First-principles data

We ran r2SCAN meta-GGA on Zr3Pt6Fe2Co (C2/m) and found that its volume is 16 Å³ per atom.
When aluminum diboride (P6/mmm) is calculated with DFT-LDA, the volume is 8 Å³ per atom.
When AlRhF6 (R-3) (+3% uniaxial strain along [1-100]) is calculated with MACE-MPA-0+D3(BJ) (machine-learned potential), the volume is 12 Å³ per atom.
We ran HSE06 hybrid DFT on Ge3SSe2 (C2/c) and found that its volume is 21 Å³ per atom.
We ran AM05 on Nb2Cu (I4/mcm) and found that its volume is 16 Å³ per atom.
We ran r2SCAN meta-GGA on PtPd3Mn4 (I4/mmm) and found that its volume is 15 Å³ per atom.
When Mg3HgZn4Se8 (P3m1) is calculated with DFT (PBEsol), the volume is 25 Å³ per atom.
When CdI2-type silicon disulfide (P-3m1) is calculated with vdW-DF-cx, the volume is 18 Å³ per atom. Measurements on SiS2 (I-42d) find a volume of 21.34 Å³/atom (diffraction).
We ran vdW-DF3-opt2 on scandium phosphate (Cmmm) and found that its volume is 10 Å³ per atom. Experimentally, ScPO4 (I41/amd) has a volume of 10.50 Å³/atom (diffraction).
When TiCu3 (Fm-3m) is calculated with r2SCAN meta-GGA, the volume is 13 Å³ per atom.
When Ta2NbRu6Pt3 (C2/m) (at 6 GPa) is calculated with SevenNet-0 (machine-learned potential), the volume is 15 Å³ per atom.
When Ba2ZnSeO6 (Fm-3m) is calculated with r2SCAN meta-GGA, the volume is 13 Å³ per atom.